- AlZr2N MAX phase: AM05 density of states within about 0.4 eV of the Fermi level 0.380 states/eV per atom
- Ga4TeSe3 (space group No. 156): PBE+D3(BJ) volume 25.8 Å³/atom
- GaIn2Se3, freestanding sheet: DFT (PBE) (remark: doubtful: it includes the strain energy of another functional's geometry) energy of mixing from GaSe and InSe as such sheets 5.116 meV/atom
- vacancy-ordered double perovskite Rb2TeBr6 (space group Fm-3m), neutral Br vacancy, 36-atom cell: PBE+D3(BJ) (remark: doubtful) calculated widest gap near the Fermi level 0.854 eV [lab value: undoped Rb2TeBr6 (Fm-3m): optical gap = 2.07 eV (powder, UV-visible absorption edge)]